First-principles data

## PdTe2 (palladium ditelluride) (Pa-3, no. 205)
r2SCAN meta-GGA results
bulk elastic modulus: 76 GPa
expt.: PdTe2 (trigonal layered CdI2-type, P-3m1): bulk modulus 59 GPa (powder, 300 K, high-pressure XRD)

## Ca2Cu3O5 (Cmmm)
r2SCAN+U results
bulk elastic modulus: 127 GPa

## Fe2RuP4 (Pmn2_1, no. 31)
r2SCAN+rVV10 results
V/N: 12.6 Å^3/atom

## (11-20) Co9Si surface (R-3m, no. 166)
r2SCAN meta-GGA results
surface energy per unit area: 2.31 J/m²

## CaBeB4O8 (P21)
r2SCAN meta-GGA results
theoretical density: 3.15 g cm⁻³
cohesive energy: 6.56 eV per atom

## TiNb4Te8 (P63/mmc)
r2SCAN+rVV10 results
theoretical density: 7.18 g cm⁻³
energy relative to competing phases: -13 meV atom⁻¹
cohesive energy: 4.64 eV per atom
density of states at the Fermi energy: 0.35 per eV per atom

## MnCo3Ga12 (Amm2)
r2SCAN meta-GGA results
magnetization M: 0.12 μB per atom

## K2Cu4NiCoS5 (I-4m2, no. 119)
r2SCAN meta-GGA results
E_form: -0.61 eV per atom

## Hf3BN5 (Pnma, no. 62)
r2SCAN+rVV10 results
V/N: 11.3 Å^3/atom

## SrCO3 (strontium carbonate) (Cmcm, no. 63)
r2SCAN meta-GGA results
electronic dielectric permittivity εel (r2SCAN meta-GGA): 2.26

## chalcopyrite MgSnSb2
r2SCAN+rVV10 results
E_form: -0.19 eV per atom

## Ba3ZrO5 (Pnma, no. 62)
r2SCAN meta-GGA results
magnetization M: 0.00 μB per atom

## Te2S3 (P21)
r2SCAN+rVV10 results
theoretical density: 3.90 g cm⁻³
energy relative to competing phases: 21 meV atom⁻¹
cohesive energy: 2.83 eV per atom

## CoBr2 (Pnma)
r2SCAN+rVV10 results
magnetization M: 0.00 μB per atom

## CoMnFeCrN4 (I-4)
r2SCAN meta-GGA results
density of states at the Fermi energy: 0.39 per eV per atom

## SrTiSi4N7 (P63mc), u: 4.4, double counting: following, bands: pbesol, kelvin: 600
PBEsol+DMFT at 600 K with U = 4.4 eV, paramagnetic results
calculated paramagnetic-phase band gap from dynamical mean-field theory: 0.7 eV
largest long-lived local moment along one axis in paramagnetic DMFT: 0.90 μ_B
largest instantaneous local magnetic moment along one axis from DMFT: 1.39 μ_B

## ZrTa2C2 (Cm), no spin
r2SCAN meta-GGA results
E_form: -0.70 eV per atom

## NaCr5C9Se8 (C2/m)
DFT-LDA results
magnetization M: 0.00 μB per atom

## Cu8Fe4Sc4Ti2O21 (P1, no. 1)
r2SCAN+U results
remark: the magnetic order is undecided
magnetization M: 0.21 μB per atom

## ordered Mg0.2Hg0.8Se (I-4m2, no. 119)
r2SCAN+rVV10 results
theoretical density: 7.15 g cm⁻³
energy relative to competing phases: 31 meV atom⁻¹
cohesive energy: 2.30 eV per atom
density of states at the Fermi energy: 0.00 per eV per atom

## Mn4IrGa (P2_1/m, no. 11)
r2SCAN meta-GGA results
highest magnetic moment on any atom: 3.68 μ_B
saturation magnetisation μ_0M_s: 0.00 T
absolute DOS spin polarization at EF: 0.00 %
energy of the lowest non-ferromagnetic order relative to the ferromagnetic state: -229 meV per magnetic atom

## YPdF7 (P2_1, no. 4)
r2SCAN meta-GGA results
magnetization M: 0.00 μB per atom

## Ta2Ni3CuGa2 (Pn-3m)
r2SCAN meta-GGA results
modulus of rigidity (G): 47 GPa
Young's modulus (Y): 132 GPa

## SrTcO3 (Cmc2_1, no. 36)
HSE06 hybrid DFT results
calculated Eg (direct): 3.01 eV

## AuHfTiO5 (P-1, no. 2)
r2SCAN+U results
calculated E_gap: 0.27 eV

## KCoSe2 (C2/c, no. 15)
r2SCAN+rVV10 results
modulus of rigidity (G): 11 GPa
Young's modulus (Y): 29 GPa

## (011) VCrGaN surface (Pnma, no. 62)
r2SCAN meta-GGA results
work function φ: 4.16 eV

## WBe2C2 (P6_3/mmc, no. 194)
r2SCAN meta-GGA results
magnetization M: 0.00 μB per atom

## (20-25) Mn3Pd surface (R-3m, no. 166)
r2SCAN meta-GGA results
work function φ: 4.28 eV

## fergusonite YNbO4 (C2/c), gap: HSE06, wavelength: 589, thickness: 500
an independent-particle absorption spectrum (r2SCAN, shifted to HSE06's gap) results
calculated absorption onset relative to the band gap: 0.15 eV
n(589 nm): 2.14
Δn at 589 nm: 0.118

## MnBe3 (I4/mmm, no. 139)
r2SCAN meta-GGA results
remark: the magnetic order is undecided
highest magnetic moment on any atom: 1.01 μ_B
saturation magnetisation μ_0M_s: 0.08 T
absolute DOS spin polarization at EF: 51 %
energy of the lowest non-ferromagnetic order relative to the ferromagnetic state: -0.2 meV per magnetic atom

## KTcO(AsO4) (Pna2_1, no. 33)
r2SCAN meta-GGA results
modulus of rigidity (G): 47 GPa
Young's modulus (Y): 116 GPa